Computed values

| compound | space group | system | observed | theory | remark | result |
|---|---|---|---|---|---|---|
| Hf<sub>5</sub>NbN<sub>6</sub>(1 0 -1) surface | C2/m | - | - | r2SCAN | - | specific surface energy 1.61 J/m2 |
| SnGe | F-43m | (211) surface | - | r2SCAN | - | specific surface energy 0.89 J/m2 |
| Heusler Co<sub>2</sub>FeSn | Fm-3m | - | - | r2SCAN | - | average energy of a set of vacancies 0.67 eV |
| YPdGa<sub>3</sub> | Pm-3m | - | - | r2SCAN+rVV10 | - | V/N 17.7 A^3/atom |
| CaAgAsO4 | Cmcm | - | - | r2SCAN | - | modulus of rigidity 38 GPa; Young's modulus E 101 GPa |
| Ruddlesden-Popper Ca<sub>3</sub>Ti<sub>2</sub>O<sub>7</sub> | - | - | - | PBE0 | - | V/N 11.8 A^3/atom |
| Pd<sub>3</sub>S<sub>4</sub> | Fd-3m | face: (1 0 0) | - | RPBE | on (100) | E<sub>pzc</sub> from RPBE 0.67 V; double-layer capacitance (RPBE) 13.2 μF/cm² |
| KAg<sub>2</sub>TaSe<sub>4</sub> | Ama2 | - | - | r2SCAN+rVV10 | - | V/N 29.2 A^3/atom |
| ScVO<sub>4</sub> | P2/c | - | ScVO4 (I41/amd): volume = 11.72 Å³/atom (diffraction) | a learned potential, on a structure that the potential relaxed and DFT didn't | - | MLIP-relaxed volume (no DFT relaxation) 10.07 A^3/atom; E<sub>f</sub> (MLIP energy and geometry, not DFT-relaxed) -3.041 eV atom⁻¹; ML-potential decomposition energy (negative if stable, structure relaxed by the potential and not by DFT) 39 meV atom⁻¹ |
| Cs<sub>12</sub>Hg<sub>11</sub>SnSb<sub>12</sub>Se<sub>36</sub> | Cm | - | - | HSEsol | - | magnetic moment 0.00 μ_B/atom |
| ordered In<sub>0.25</sub>Ga<sub>0.75</sub>Te | P6<sub>3</sub>mc | - | - | HSE06 | - | calculated band gap 0.91 eV |
| Zr<sub>2</sub>TiC<sub>3</sub>(10-12) surface | P-3m1 | - | - | r2SCAN | - | work function Φ 4.18 eV |
| CuGaO2 | Pna21 | (100) surface | - | HSE06, as a correction to r2SCAN+rVV10 | - | ionization potential from the HSE06 hybrid functional 6.17 eV; electron affinity χ of the lowest-energy surface calculated with HSE06 4.76 eV |
| Mg<sub>2</sub>NiO<sub>3</sub> | C2/m | - | - | r2SCAN+U+rVV10 | - | V/N 9.2 A^3/atom |
| Na<sub>3</sub>Sr<sub>2</sub>SbO<sub>6</sub> | C2/m | start: r²SCAN | - | GW (G₀W₀@r2SCAN) | - | calculated band gap 4.92 eV |
| YAl<sub>7</sub>N<sub>8</sub> | Cm | - | - | G0W0 with spin-orbit coupling | - | calculated band gap 5.04 eV |